{"compound": "monoclinic InGa₅Se₆", "space_group": "Cm", "method": "DFT (LDA)", "calculated band gap [eV]": 0.58}
{"compound": "BiInO3", "space_group": "Pnma", "system": "+2% biaxial strain in the (001) plane", "method": "PET-OMAD-S+D3(BJ) (machine-learned potential)", "energy relative to the unstrained cell [meV/atom]": 7.167, "mean in-plane stress, positive in tension [GPa]": 4.164}
{"compound": "hexagonal Ta₂Zr₃C₅", "space_group": "P6̄m2", "method": "DFT-PBE", "density of states within about 0.2 eV of the Fermi level [states/eV per atom]": 0.533}
{"compound": "rhombohedral SrTiNi₂Sb₂", "space_group": "R3m", "method": "BLYP", "volume [Å³ per atom]": 22.6}
{"compound": "monoclinic SiGe", "space_group": "Cm", "system": "-1.5% strain applied along the [100] axis", "method": "GFN1-xTB (tight binding)", "energy relative to the unstrained cell [meV/atom]": 2.028, "uniaxial stress, positive in tension [GPa]": -1.733}
{"compound": "brookite TiO₂", "system": "sheared by +5.4% between the [010] and [001] axes", "method": "DFT (LDA)", "energy relative to the unstrained cell [meV/atom]": 9.483, "shear stress [GPa]": 5.343}
{"compound": "monoclinic LaPb₂TaO₆", "space_group": "C2/m", "method": "DFT-PBE", "hole mass (harmonic mean over directions) [m_e]": 0.838}
{"compound": "Cs2RbAgF6", "space_group": "Fm-3m", "method": "DFT-PBEsol", "formation energy [eV per atom]": -2.09}
{"compound": "zinc blende CdS", "space_group": "F4̄3m", "method": "DFT-PBEsol", "volume [Å³ per atom]": 24.8, "experiment": "volume = 24.81 Å³/atom (diffraction)"}
{"compound": "Sc4Mn2Pb5", "space_group": "Ibam", "method": "DFT-PBE", "largest spin moment on one atom [μB]": 3.530}
{"compound": "trigonal MgZnO₂", "space_group": "P3m1", "system": "(112̄0) biaxial strain, ε = +0.75%", "method": "DFT-PBE", "energy relative to the unstrained cell [meV/atom]": 0.675, "mean in-plane stress, positive in tension [GPa]": 1.321}
{"compound": "monoclinic Ga₂O₃", "system": "(010) biaxial strain, ε = -0.75%", "method": "MACE-MPA-0 (machine-learned potential)", "volume [Å³ per atom]": 10.8, "experiment": "unstrained Ga2O3 (C2/m): volume = 10.44 Å³/atom (273 K, diffraction)"}
{"compound": "orthorhombic TiWSn₄", "space_group": "Fdd2", "system": "(001) biaxial strain, ε = +4.5%", "method": "PET-MAD-S 1.6 (machine-learned potential)", "energy relative to the unstrained cell [meV/atom]": 41.13, "mean in-plane stress, positive in tension [GPa]": 6.446}
{"compound": "Cr2O3", "space_group": "R-3c", "method": "DFT-PBEsol", "remark": "doubtful", "hole mass (harmonic mean over directions) [m_e]": 2.485}
{"compound": "tetragonal Sn₃GeO₈", "space_group": "I4̄2m", "system": "with the lattice vectors of Zr₃GeO₈", "method": "DFT-PBEsol", "calculated smallest direct gap [eV]": 0.716}
{"compound": "MoReS4", "system": "sheet, +0.5% uniaxial strain along a shortest lattice vector", "method": "MACE-MPA-0 (machine-learned potential)", "remark": "without LO-TO splitting", "highest zone-center phonon frequency [cm⁻¹]": 439}
{"compound": "tetragonal Sr₂HfSnO₆", "space_group": "I4/m", "system": "-1% strain applied along the [110] axis", "method": "vdW-DF", "remark": "doubtful: the cells may be in different spin or electronic states, so their differences needn't come from the stated change", "mean electron effective mass [electron masses]": 0.49}
{"compound": "tetragonal Sr₂PbSnO₆", "space_group": "P4/mmm", "method": "DFT (r2SCAN)", "remark": "doubtful: it includes the strain energy of another functional's geometry", "formation energy [eV per atom]": -2.16}
{"compound": "tetragonal ZnCr₂O₄", "space_group": "I4₁/amd", "system": "(001) biaxial strain, ε = +2.25%", "method": "DFT-PBEsol", "mean electron effective mass [electron masses]": 0.82}
{"compound": "rhombohedral Mo₄TiN₅", "space_group": "R3̄m", "method": "DFT-PBE", "density of states within about 0.2 eV of the Fermi level [states/eV per atom]": 0.606}
{"compound": "hexagonal CdSiS₂", "space_group": "P6̄m2", "method": "DFT-PBEsol", "density of states within about 0.2 eV of the Fermi level [states/eV per atom]": 0.211}
{"compound": "monoclinic Ba₂Bi₂O₅", "space_group": "P2₁/c", "system": "(001) biaxial strain, ε = -2.4%", "method": "DFT-PBE", "remark": "doubtful", "hole mass (harmonic mean over directions) [m_e]": 1.048}
{"compound": "AlAsO4", "space_group": "P3121", "method": "DFT-PBEsol", "calculated band gap [eV]": 3.68}
{"compound": "Rb2PdC2", "space_group": "P-3m1", "method": "GW (G0W0 from PBE)", "calculated band gap [eV]": 2.12, "experiment": "optical gap = 2.77 eV (at the absorption edge's inflection point, at an unstated temperature, by diffuse reflectance, on a powder)"}